At the SevenNet-l3i5 (machine-learned potential) level, MoPt₂Au [P4/mmm] shows a volume per atom of 16 Å³ per atom.
According to PBEsol+D3(BJ), ordered HgTe₀.₅Se₀.₅ [P-4m2] has a volume per atom of 31 Å³ per atom.
At the PBEsol level, zinc blende magnesium selenide (ε_biax = +0.75% in the (111) plane) shows a volume per atom of 26 Å³ per atom.
According to r²SCAN, Ti3Te [Pm-3n] has a volume per atom of 17 Å³ per atom.
According to r²SCAN, Ta₂RhSi₂ [P4/mbm] has a volume per atom of 15 Å³ per atom.
At the PBEsol level, ordered In₀.₅Ga₀.₅P₀.₅Sb₀.₅ [P3m1] shows a volume per atom of 27 Å³ per atom.
According to r²SCAN, LaYAuGe [Amm2] has a volume per atom of 26 Å³ per atom.
At the WC level, PdIn [R-3m] shows a volume per atom of 18 Å³ per atom.
In experiments on unstrained GdScO3 (Pnma), the volume is 12.47 Å³/atom (diffraction). According to PBEsol, GdScO3 [Pnma] (-2% uniaxial strain along [001]) has a volume per atom of 12 Å³ per atom.
According to HISS, MnCr₂Se₄ [P-1] (ε_biax = -3% in the (001) plane) (remark: doubtful) has a volume per atom of 20 Å³ per atom.
At the SevenNet-0 (machine-learned potential) level, Sr2CuGe [R3m] shows a volume per atom of 35 Å³ per atom.
At the r²SCAN level, YRhNiB2C [I-4m2] shows a volume per atom of 11 Å³ per atom.
At the WC level, LiMgHgP [F-43m] shows a volume per atom of 18 Å³ per atom.
According to rVV10, Sr₂TeI₂ [P-3m1] has a volume per atom of 42 Å³ per atom.
At the r²SCAN level, RuCo₈ [I4/mmm] shows a volume per atom of 11 Å³ per atom.
According to r²SCAN, Pt8Cu2ZnHg [I4/mmm] has a volume per atom of 15 Å³ per atom.
At the r²SCAN+SOC level, W5Cu [P4/mmm] shows a volume per atom of 15 Å³ per atom.
According to r²SCAN+SOC, ZrAu₂CuZn₂ [C2/m] has a volume per atom of 16 Å³ per atom.
At the HSE06 level, Cd3Sn3S2Se4 [P-3m1] shows a volume per atom of 24 Å³ per atom.
At the mBEEF level, Ba₂CaSeO₆ [Fm-3m] shows a volume per atom of 14 Å³ per atom.
At the LDA level, TiPdAu [I4mm] shows a volume per atom of 15 Å³ per atom.
According to HSE06, Ti₆N [P-31m] has a volume per atom of 15 Å³ per atom.
Experimentally, Ba3Cd2Sb4 (C2/m) has a volume of 34.31 Å³/atom (120 K, diffraction). At the r²SCAN level, Ba₃Cd₂Sb₄ [C2/m] shows a volume per atom of 36 Å³ per atom.
At the r²SCAN level, ZrWVN₂ [Cc] shows a volume per atom of 12 Å³ per atom.
At the HSE06 level, K6OTe2 [Fm-3m] shows a volume per atom of 34 Å³ per atom.
In experiments on unstrained AgGaSe2 (I-42d), the volume is 24.26 Å³/atom (diffraction). At the PBEsol level, AGSe [P-4m2] (uniaxial [110] strain of +0.8%) shows a volume per atom of 24 Å³ per atom.
According to r²SCAN, germanium diarsenide [Pa-3] has a volume per atom of 21 Å³ per atom.
In the lab, NbO (Pm-3m) shows a volume of 12.44 Å³/atom (diffraction). At the PBEsol level, niobium monoxide [R-3m] shows a volume per atom of 11 Å³ per atom.
At the AM05 level, BaPt₂Zn₂ [I4/mmm] shows a volume per atom of 20 Å³ per atom.
At the HSE06 level, Lu₂Sc₃AgSe₈ [R3m] shows a volume per atom of 26 Å³ per atom.
According to HSE06, MgCoGe [P4/nmm] (ε_biax = +1.5% in the (001) plane) has a volume per atom of 15 Å³ per atom.
According to r²SCAN, GaAl2N2As [Cm] has a volume per atom of 14 Å³ per atom.